Simulation summary

According to TPSS, gamma-nickel orthosilicate has a theoretical band gap E_g of 0.00 eV.
At the optB86b-vdW level, rhombohedral ZnAl4As4Se [R3m] shows a theoretical band gap E_g of 1.46 eV.
At the hybrid DFT (HSE06) level, trigonal K2TiN2 [P-3m1] (biaxial ε_∥ = +1.2%, (0001) plane) shows a theoretical band gap E_g of 0.00 eV.
According to DFT-PBEsol, CoMn3 [P4/nmm] (remark: doubtful) has a theoretical band gap E_g of 0.00 eV.
According to HISS, C10H8BCl2N2 [P-1] has a theoretical band gap E_g of 0.27 eV.
At the DFT (r2SCAN) level, monoclinic InGaAl3Sb5 [Cm] (biaxial ε_∥ = +1.6%, (001) plane) shows a theoretical band gap E_g of 0.92 eV.
According to HSEsol, orthorhombic Sc3In2N5 [Immm] (biaxial ε_∥ = +3%, (100) plane) has a theoretical band gap E_g of 1.79 eV.
At the v2-sregTM level, orthorhombic ZrCo5NiGe6 [Cmm2] shows a theoretical band gap E_g of 0.00 eV.
According to hybrid DFT (HSE06), tetragonal Ag7Cu [P4/mmm] has a theoretical band gap E_g of 0.00 eV.
According to rVV10, Hf2VS5Te [P3m1] has a theoretical band gap E_g of 0.00 eV.
At the PBEsol+DMFT level, monoclinic Rh3Ni7 [C2/m] shows a theoretical band gap E_g of 0.00 eV.
According to HISS, tetragonal CuTa3Nb2Ru6 [P4mm] has a theoretical band gap E_g of 0.00 eV.
At the hybrid DFT (HSE06) level, tetragonal YAuAg [I4mm] shows a theoretical band gap E_g of 0.00 eV.
At the DFT (LDA) level, Cr2S3Se [P3m1] (+0.5% biaxial strain in the (0001) plane) (remark: doubtful: the gap is so narrow that the bands may be crossed or inverted) shows a theoretical band gap E_g of 0.11 eV.
According to HSE12s, trigonal platinum ditelluride [P-3m1] (under biaxial strain of +2% in the (0001) plane, other dimensions fixed) has a theoretical band gap E_g of 0.00 eV. Experiment gives PtTe2 (layered 1T, P-3m1) a band gap of 0.5 eV (monolayer, scanning tunneling spectroscopy).
According to DFT (LDA), monoclinic Mg2Pb5S5Se2 [Cm] (-1% [010] uniaxial strain) has a theoretical band gap E_g of 0.40 eV.
According to evGW0@r2SCAN, Cd3Mg3TeS3Se2 [Cm] has a theoretical band gap E_g of 2.68 eV.
At the hybrid DFT (HSE06) level, geikielite (MgTiO3) [R-3] (R-3 order with 25% unlike pairs) shows a theoretical band gap E_g of 5.34 eV. Measurements on MgTiO3 (R-3) find a band gap of 3.7 eV (298 K).
At the DFT-PBEsol level, orthorhombic TaNbMo14 [Cmmm] shows a theoretical band gap E_g of 0.00 eV.
According to PBEsol+DMFT, tetragonal Ti2RuNiBi2 [I-42d] (keeping the Ti2RuNiSb2 lattice) has a theoretical band gap E_g of 0.28 eV.
According to B1WC, MgPbSe2 [C2/m] has a theoretical band gap E_g of 1.33 eV.
According to hybrid DFT (HSE06), trigonal SrBa2As2 [P-3m1] has a theoretical band gap E_g of 0.98 eV.
At the DFT (LDA) level, Rb2K2AuBr2Cl [P2/m] (+3.6% biaxial strain in the (001) plane, other dimensions held) shows a theoretical band gap E_g of 3.13 eV.
According to hybrid DFT (HSE06), hexagonal KBaAs [P-62m] (keeping the KBaSb lattice) has a theoretical band gap E_g of 0.85 eV.